First-principles data

With r²SCAN, we obtain for Cd substituting for Ag (Cd_Ag) in AgCu3I4 (#215) (1 in every 4 substituted) a net spin magnetisation per cell of 0.990 Bohr magnetons and a maximum atom-resolved spin moment of 0.204 Bohr magnetons.
Calculations on an atomically thin sheet of ordered Sn0.5Ge0.5S0.5Se1.5 (#8) (1 monolayer) with revPBE+D3(BJ) (remark: doubtful) yield an electron affinity (EA) of 5.50 eV.
With HSE, we obtain for a sheet of β-GaSe (P63/mmc) (4 layers) a theoretical Eg of 1.98 eV. When GaSe (P63/mmc) is measured, the band gap is 3.0 eV (film, doped, 2 layers, 77 K, scanning tunnelling spectroscopy).
Calculations on the (010) face of ordered Ga0.6Al0.4As0.2Sb0.8 (#8) (d_slab = 4.3 Å) with GGA-PBEsol yield a surface energy γ of 0.50 J/m2.
With GGA-PBEsol, we obtain for IrVWHfO8 (#47) a volume per atom of 11.1 Å3/atom.
Calculations on a neutral missing Si atom (v_Si) in quartz (SiO2) (#154) (27-atom supercell) with r²SCAN yield a net spin magnetisation per cell of 4 Bohr magnetons and a maximum atom-resolved spin moment of 0.835 Bohr magnetons.
Calculations on Se substituting for Cl (Se_Cl) in FeOCl (#13) (1 in every 12 substituted) with rVV10 yield an a-axis length of 3.403 Å, a cell length b of 7.808 Å, a c-axis length of 4.957 Å, an average distance from the impurity site to the 2 nearest atoms of 2.337 Å and a volumetric strain based on volume per atom of -0.082 %.
With DFT-LDA, we obtain for Pd2Pt2Si3Ge (Pm) a density of electronic states g(E) within roughly 0.4 eV on either side of the Fermi level of 0.262 states/eV per atom and an energy relative to the composition-weighted average of PdPtGe2 and PdPtSi2 in their Pmc21 forms of -0.339 meV per atom.
With r²SCAN, we obtain for the (10-10) surface of hexagonal Na3Sb (P63/mmc) (9.3 Å film) (remark: doubtful: it includes the strain energy of another functional's geometry) a surface energy γ of 0.70 J/m2.
Calculations on a slab cut parallel to the (001) plane of SnCuAg (thickness ≈ 13 Å, Sb substituted for the outermost Sn) with r²SCAN+D3(BJ) (remark: doubtful) yield a density of electronic states g(E) within roughly 0.2 eV on either side of the Fermi level of 0.332 states/eV per atom.
With r²SCAN, we obtain for a (110) film of PtAgCuZn (about 9 Å thick (on the ordered crystal's own axes), with Au for the outermost Ag) a theoretical Eg of 0.00 eV.
With GGA-PBE, we obtain for a neutral missing Nb atom (v_Nb) in rhombohedral NbKO3 (#160) (35-atom cell, μi = μi(pure element)) an energy of formation of 16.30 eV.
Calculations on the (10-10) face of MnHfGe (#189) (d_slab = 22.6 Å) with SevenNet-0 (machine-learned potential) yield a surface energy γ of 1.92 J/m2.
With optB88-vdW, we obtain for neutral Li at an interstitial site (Li_i) in Zn5CdO6 (#156) (36-atom cell, μi = μi(pure element)) (remark: doubtful: it includes the strain energy of another functional's geometry) an energy of formation of -1.58 eV.
With GGA-PBEsol, we obtain for the (100) face of CuZrSi2 (#129) (d_slab = 7.4 Å) a density of electronic states g(E) within roughly 0.2 eV on either side of the Fermi level of 0.574 states/eV per atom.
Calculations on ordered Ba0.5Sr1.5ZrO4 (#38) with SevenNet-0 (machine-learned potential) yield a volume per atom of 16.4 Å3/atom.
With GGA-PBEsol, we obtain for Al substituting for Sn (Al_Sn) in β-Sn3N4 (1 in every 12 substituted) a ΔE_sub of -1.60 eV.
Calculations on the (110) face of Co3Ru2Si5 (#123) (d_slab = 6.1 Å) with GGA-PBEsol yield an average nearest-neighbor distance of 2.365 Å, a slab thickness between the outermost nuclei of 4.165 Å and a shortest interatomic distance of 2.246 Å.
Calculations on C substituting for N (C_N) in wurtzite GaN (#186) (1 in every 18 substituted) with DFT-LDA yield a theoretical width of the largest electronic gap close to EF of 1.768 eV and a theoretical energy gap between occupied and unoccupied states of 0.000 eV. Experimentally, undoped GaN (wurtzite, P63mc) has a band gap of 3.4 eV (at Γ).
Calculations on ordered PtGe0.5Si0.5 (#31) with GGA-PBEsol yield a density of electronic states g(E) within roughly 0.2 eV on either side of the Fermi level of 0.247 states/eV per atom.
With MACE-MPA-0 (machine-learned potential), we obtain for the (10-10) surface of TiS (P63/mmc) (11.0 Å film) a surface energy γ of 0.94 J/m2.
With r²SCAN, we obtain for Bi substituting for Ge (Bi_Ge) in GeSi2 (#164) (in-plane biaxial strain of +1%, (0001) orientation (pseudocubic {111}), 1-in-8 substitution) (remark: doubtful) a net spin magnetisation per cell of 0.271 Bohr magnetons and a maximum atom-resolved spin moment of 0.011 Bohr magnetons.
With r²SCAN, we obtain for CsBC7 (#38) a theoretical width of the largest electronic gap close to EF of 0.520 eV and a theoretical energy gap between occupied and unoccupied states of 0.520 eV.
With GGA-PBEsol, we obtain for Hf4CN (#65) a wavenumber of the lowest-lying optical phonon at the Brillouin zone centre (negative if imaginary) of 44.85 cm⁻¹.
With HSE, we obtain for an atomically thin sheet of BiSc3S2Se2Te2 a theoretical Eg of 1.26 eV.
With optB88-vdW, we obtain for a sheet of BiInSe2Te (R3m) (3 layers) (remark: doubtful) an ionization energy of 5.59 eV.
With DFT-LDA, we obtain for a sheet of CdGeBr6 (R3) (2 layers) an electron affinity (EA) of 5.51 eV.
Calculations on the (001) face of Cd (#139) (d_slab = 13.1 Å) with r²SCAN yield a density of electronic states g(E) within roughly 0.2 eV on either side of the Fermi level of 0.430 states/eV per atom.
Calculations on the (001) face of AlSc2N3 (#71) (d_slab = 4.6 Å) with DFT-LDA (remark: doubtful: it includes the strain energy of another functional's geometry) yield a surface energy γ of 3.41 J/m2.
Calculations on Te substituting for Sb (Te_Sb) (next to 4 Al) in ordered Ga0.2Al0.8Sb (#44) (with 10% tellurium) with r²SCAN yield an a-axis length of 4.426 Å, a cell length b of 21.78 Å, a c-axis length of 6.149 Å, an average distance from the impurity site to the 4 nearest atoms of 2.764 Å and a volumetric strain based on volume per atom of 0.756 %.
With GGA-PBE, we obtain for a neutral B interstitial (B_i) in AlB2-type ZrB2 (24-atom supercell) a maximum atomic displacement in the host lattice of 0.705 Å.
With GGA-PBEsol, we obtain for a neutral Ge vacancy in B20 CoGe (P213) (32-atom cell, Co-rich) (remark: doubtful: it includes the strain energy of another functional's geometry) an energy of formation of 1.67 eV.